| Formula | Symmetry | System | Method | Remark | Volume [A^3/atom] | measured |
|---|---|---|---|---|---|---|
| PdFeOTe | Pmmn | spins parallel | optB86b-vdW | - | 16 | - |
| Mg2Y3Al | #164 | - | WC | - | 25 | - |
| ordered Hf0.2Ti0.8N | #71 | +0.5% axial strain in the [010] direction | GFN1-xTB (tight binding) | - | 9 | - |
| InGaAlTe3 | #8 | +2.4% isotropic strain within the (001) plane | PET-MAD-S 1.6+D3(BJ) (machine-learned potential) | - | 34 | - |
| TiNb5NiPt | #25 | +1.5% isotropic strain within the (100) plane | MACE-MPA-0 (machine-learned potential) | - | 17 | - |
| C4H12I6O4Ta2 | #2 | - | vdW-DF2 | - | 19 | - |
| C7H11NO4 | #4 | at 2 GPa | rVV10 | - | 7 | C7H11NO4 (P21) at ambient pressure: volume 8.09 Å³/atom (100 K, diffraction) |
| Au3Ag | #139 | - | EAM (force field) | - | 17 | - |
| V6W | #148 | - | DFT-PBEsol | - | 13 | - |
| Ge | R-3m | - | DFT (r2SCAN) | - | 19 | Ge (Fd-3m): volume 22.64 Å³/atom (298 K, diffraction) |
| ZrNbV2Ge2 | #99 | - | PET-OMat-S (machine-learned potential) | - | 16 | - |
| In2Al2PAs3 | Cmm2 | +3% biaxial strain in the (001) plane | DFT-PBEsol | - | 25 | - |
| V3Se | I-42m | +4.5% uniaxial strain along [001] | DFT-PBEsol | - | 14 | - |
| CsVCl6 | #216 | - | r2SCAN+SOC | - | 33 | - |
| Sr2Bi2O2Se3 | C2/m | +3% biaxial strain in the (001) plane | DFT-PBEsol | - | 25 | unstrained Sr2Bi2O2Se3 (P21/c): volume 24.33 Å³/atom (295 K, diffraction) |
| Mg2Zn2TeS3 | Cm | - | DFT-PBEsol | - | 23 | - |
| Hf3B2N | #164 | -1.2% axial strain in the [0001] direction | DFT-PBEsol | - | 13 | - |
| TlGaSTe | #156 | +3% isotropic strain within the (0001) plane | rev-vdW-DF2 | - | 30 | - |
| CeIrCoSi2 | F222 | - | MACE-MPA-0 (machine-learned potential) | - | 16 | - |
| Ta2VFe3 | #166 | 120° magnetic order | DFT (r2SCAN) | doubtful | 13 | - |
| SrLaZn2Si2 | P-3m1 | +0.75% biaxial strain in the (0001) plane | SG4 | - | 23 | - |
| Ag5Al2 | #139 | at 7.5 GPa | r2SCAN+SOC | - | 16 | - |
| AlAg | #51 | - | DFT (r2SCAN) | - | 16 | AlAg (R-3m): volume 17.18 Å³/atom (diffraction) |
| thortveitite-type Y2Si2O7 | - | at 3 GPa | DFT (r2SCAN) | - | 13 | Y2Si2O7 (C2/m) at ambient pressure: volume 12.91 Å³/atom (100 K, diffraction) |
| SrBi2TiO6 | R3 | at 12 GPa | DFT-PBEsol | - | 13 | - |
| Y2HfO5 | Cmcm | +1.2% biaxial strain in the (001) plane | DFT (r2SCAN) | - | 16 | - |
| Ge3P4 | #215 | - | B3LYP | - | 22 | - |
| Ti6IrBi | #200 | - | r2SCAN+SOC | - | 17 | - |
| LaRhSi2 | #63 | -1% axial strain in the [010] direction | MACE-MPA-0 (machine-learned potential) | - | 19 | - |
| PbPtO3 | #63 | - | hybrid DFT (HSE06) | - | 13 | - |
| β-HgS | F-43m | - | DFT (LDA) | - | 25 | volume 25.05 Å³/atom (diffraction) |
| K4Li2AlGaP4 | I222 | -0.75% biaxial strain in the (001) plane | MACE-MPA-0+D3(BJ) (machine-learned potential) | - | 22 | - |